At the HSE06@PBE level, the aluminum gallium nitride AlGaN2 (P3m1) (-3% biaxial strain in the (11-20) plane) shows a theoretical smallest direct gap of 4.458 eV.
According to PBE0, PbBi2TiO6 (R3) (+2% biaxial strain in the (0001) plane, other dimensions held) (remark: doubtful: the k-points may have missed a band edge, or a crossing of bands) has a theoretical smallest direct gap of 4.166 eV.
According to DFT-HSE06, Ga2Al2SbAs3 (Amm2) has a theoretical smallest direct gap of 1.160 eV.
According to DFT-PBE, ZrGeSi2O8 (R3m) has a theoretical smallest direct gap of 3.832 eV.
According to HSEsol, Al8Te2Se3S3 (P3m1) has a theoretical smallest direct gap of 1.996 eV.
At the DFT-PBE level, hexagonal diamond silicon shows a theoretical smallest direct gap of 0.977 eV. Measurements on Si (phase not stated) find a smallest direct gap of 3.4 eV (4.2 K, at Γ point).
At the PBE0@PBE level, 6H-germanium carbide (P63mc) (started as P63mc (form 2)) shows a theoretical smallest direct gap of 5.157 eV.
According to DFT-PBEsol, Al4PAs3 (Pmm2) (+3% biaxial strain in the (001) plane, other dimensions held) has a theoretical smallest direct gap of 1.267 eV.
At the DFT (LDA) level, SnZnSSe (P3m1) shows a theoretical smallest direct gap of 0.911 eV.
According to rSCAN, the hafnium titanium oxide Hf3TiO8 (P-43m) has a theoretical smallest direct gap of 3.865 eV.
According to DFT-PBEsol, the indium aluminum arsenide InAl2As3 (P3m1) has a theoretical smallest direct gap of 0.790 eV.
According to GW (G0W0@PBEsol), α-quartz-type carbon dioxide (at 7.5 GPa) has a theoretical smallest direct gap of 9.503 eV.
According to DFT-PBE, a 2D sheet of Sc2Sb2SeS2Te3 has a theoretical smallest direct gap of 1.324 eV.
At the DFT-PBE level, the strontium zirconium titanium oxide Sr2ZrTiO6 (Fm-3m) shows a theoretical smallest direct gap of 2.492 eV.
According to HSE06@PBE, GeSi5N8 (Pm) (+2% uniaxial strain along [100]) has a theoretical smallest direct gap of 5.538 eV.
According to revTPSS, the tantalum niobium oxide TaNbO5 (C2/m) has a theoretical smallest direct gap of 1.887 eV.
According to DFT-PBEsol, the scandium lead tantalum oxide ScPb2TaO6 (P4/mmm) has a theoretical smallest direct gap of 2.006 eV.
According to DFT-HSE06, the barium scandium niobium oxide Ba2ScNbO6 (P4/mmm) has a theoretical smallest direct gap of 1.888 eV.
According to GW (G0W0@PBE), Al2SeS (P-6m2) (+1.6% biaxial strain in the (0001) plane) has a theoretical smallest direct gap of 3.210 eV.
According to DFT-r2SCAN, Na3AsSe4 (P-421c) has a theoretical smallest direct gap of 0.743 eV.
At the DFT-PBEsol level, rock-salt InN (Fm-3m) (on the lattice of HfN) shows a theoretical smallest direct gap of 1.903 eV. As measured, unstrained InN (P63mc) has a band gap of 0.7 eV (approximate).
According to HSE06@PBE, AlBNP (P-6m2) (at 2 GPa) has a theoretical smallest direct gap of 1.214 eV.
At the HSE06@PBE level, GeSn2N4 (Pm) shows a theoretical smallest direct gap of 1.432 eV.
According to revTPSS, MgGeN2 (P21/c) (+1% biaxial strain in the (010) plane) has a theoretical smallest direct gap of 2.428 eV. Experiment gives MgGeN2 (Pna21) a band gap of 4.28 eV (film, optical transmittance).
At the HSE06@PBE level, BC2N (Pmm2) (-2.25% biaxial strain in the (100) plane) shows a theoretical smallest direct gap of 3.160 eV.
At the HSE06@PBE level, Ca2H3NO6 (P-62m) shows a theoretical smallest direct gap of 5.447 eV.
At the PBE0@PBE level, zinc-blende gallium phosphide (+2% uniaxial strain along [110], other dimensions held) shows a theoretical smallest direct gap of 3.194 eV. Experimentally, unstrained GaP (F-43m) has a smallest direct gap of 2.88 eV (0 K, optical absorption).
According to DFT-PBE, Ga3PO7 (R3m) (+2% biaxial strain in the (0001) plane) has a theoretical smallest direct gap of 2.901 eV.
According to revPBE+D3, the gallium aluminum arsenide GaAlAs2 (Cm) has a theoretical smallest direct gap of 1.059 eV.
At the DFT-HSE06 level, In3GaTe2Se2 (F222) (-1% uniaxial strain along [001]) shows a theoretical smallest direct gap of 0.460 eV.
According to DFT-r2SCAN, the indium gallium arsenide In2GaAs3 (P3m1) (remark: doubtful: the gap is so narrow that the bands may be crossed or inverted) has a theoretical smallest direct gap of 0.074 eV.
According to DFT-PBEsol, the indium gallium aluminum nitride InGaAlN3 (Imm2) (+2.4% biaxial strain in the (001) plane) has a theoretical smallest direct gap of 1.139 eV.